r²SCAN predicts that NbFeC$_{2}$ (space group R$\bar{3}$m, #166) has a theoretical band gap of 0.00 eV.

r²SCAN gives perovskite BiCu$_{3}$Fe$_{4}$O$_{12}$(310) a surface energy of 1.08 J/m^2.

r²SCAN gives La$_{2}$FeGa$_{6}$ (space group Fm$\bar{3}$m, #225) a compression modulus of 76 GPa.

r2SCAN+rVV10 predicts that molybdenum tribromide (space group P$\bar{6}$2m, #189) has a volume of 28.7 Å^3/atom. In experiments on MoBr3 (Pmmn), the volume is 28.70 Å³/atom (298 K, diffraction).

HSE06 gives KNa$_{2}$MnGa$_{2}$O$_{6}$(OH)$_{4}$ (space group P1, #1) a theoretical band gap of 2.23 eV.

r2SCAN+rVV10 gives YCF$_{7}$ (space group P2$_{1}$, #4) a formation enthalpy of -3.04 eV/atom.

r²SCAN gives MgSnP$_{2}$ (space group I$\bar{4}$2d, #122) (metal: Mg) a lower limit of the electrochemical stability window vs. Mg of 0.62 V, a Mg capacity of the first reduction step of 523 mAh/g, an oxidation potential vs. Mg metal of 0.66 V and a theoretical Mg capacity of the first oxidation plateau of 131 mAh/g.

r2SCAN+rVV10 predicts that Rh$_{4}$(CO$_{2}$)(CO$_{3}$)$_{4}$ (space group P4/nmm, #129) (spin polarization neglected) has a volume of 12.8 Å^3/atom.

HSE06 with spin-orbit coupling gives BaPbSn (space group P2$_{1}$/m, #11) a bandgap calculated using HSE06 with SOC of 0.00 eV and an E$_{inv}$ (HSE06, negative for inverted bands) of -2.13 eV.

r2SCAN+DMFT at 600 K with a fixed double counting predicts that Nb4V3Mn11 (space group P-3m1) has a magnetic-ion contribution to the states at the poorer edge of the DMFT gap (0 if there is no gap or a wide band sets it) of 0.00 %.

r2SCAN+rVV10 gives TiMnAuP (space group Cm, #8) a volume of 14.2 Å^3/atom.

r²SCAN gives CrRuP(111) (space group Pnma, #62) a surface energy of 2.15 J/m^2.

r²SCAN gives PdSc$_{2}$O$_{4}$ (space group P2$_{1}$/c, #14) a volume of 11.6 Å^3/atom.

r2SCAN+U predicts that CaFeO$_{2}$ (space group P2$_{1}$/m, #11) has a volume of 12.0 Å^3/atom. In experiments on CaFeO2 (P4/mmm), the volume is 12.69 Å³/atom (diffraction).

diffusion Monte Carlo on cohesion (with LDA's fixed nodes, against r2SCAN) gives Ca10Al6Si13N30 (space group P1) a DMC correction to the cohesive energy of -0.02 eV/atom.

r²SCAN gives CaMnTiN$_{3}$ (space group Pmmn, #59) a theoretical band gap of 0.71 eV.